VW2MoSi8 (space group P4/mmm) by DFT-HSE06 -> volume 13.1 Å³ per atom
Nb2Ni (space group I4/mcm) by DFT-PBEsol -> volume 15.2 Å³ per atom
PdAuZn (space group Cm), -0.75% biaxial strain in the (001) plane by DFT-HSE06 -> volume 15.3 Å³ per atom
Ag2HgSiSe4 (space group Pmn21) by r2SCANh+SOC -> volume 25.6 Å³ per atom
Pb4CdSTe4 (space group R-3m), -1.6% biaxial strain in the (0001) plane by DFT-HSE06 -> volume 31.0 Å³ per atom
orthorhombic PdSi by DFT (LDA) -> volume 14.3 Å³ per atom; vs experiment: volume = 14.65 Å³/atom (diffraction)
tetragonal GeSi2 (space group I-4m2), under biaxial strain of -3% in the (001) plane by GFN1-xTB (tight binding) -> volume 22.0 Å³ per atom
tetragonal RbMgAgTe2 (space group I-4m2), ε_[001] = -1%, uniaxial by DFT-r2SCAN -> volume 32.1 Å³ per atom